Computed values

## tetragonal MgNbRh2 (space group P4/mmm)
r2SCAN results
E_f: -0.52 eV per atom

## rhombohedral Zr2PtNiGe2 (space group R3m)
PBEsol results
E_f: -0.92 eV per atom

## cubic BaSrAuAs (space group F-43m)
r2SCAN results
E_f: -1.12 eV per atom

## orthorhombic Sc3GaO (space group Pmmm)
r2SCAN results
E_f: -1.57 eV per atom

## MgYCu4 (space group F-43m)
PET-OMat-S (machine-learned potential) results
E_f: -0.24 eV per atom

## tetragonal Zr6WPt (space group I4/mmm)
PBEsol results
E_f: -0.21 eV per atom

## cubic PdSn2 (space group Fm-3m)
PET-OMAD-S (machine-learned potential) results
E_f: -0.44 eV per atom
lab value: PdSn2 (I41/acd): formation enthalpy = -150 kJ/mol (at 300 K, by direct drop calorimetry)

## tetragonal LaMo2Ge2C (space group P4/mmm)
RPA@r2SCAN results
E_f: -0.43 eV per atom

## CsNaMgO2 (space group C2/c)
r2SCAN-L results
E_f: -1.88 eV per atom

## CsRbCa2Bi2 (space group P4mm)
r2SCAN+SOC results
E_f: -0.89 eV per atom

## trigonal MgScTi (space group P3m1)
HSE06 results
E_f: 0.10 eV per atom

## ZrRhPdAu (space group Pmmm)
MACE-MPA-0 (machine-learned potential) results
E_f: -0.69 eV per atom

## MgMoRh2 (space group P4/mmm)
HSE06 results
remark: doubtful: it includes the strain energy of another functional's geometry
E_f: -0.40 eV per atom

## cubic CdRuPdIn (space group F-43m)
PET-OMat-S (machine-learned potential) results
E_f: -0.09 eV per atom

## hexagonal YPt2Al (space group P63/mmc)
vdW-DF results
remark: doubtful: it includes the strain energy of another functional's geometry
E_f: -1.22 eV per atom

## cubic ordered Zr0.5Ti0.5Fe2 (space group F-43m)
AM05 results
remark: doubtful
E_f: -0.31 eV per atom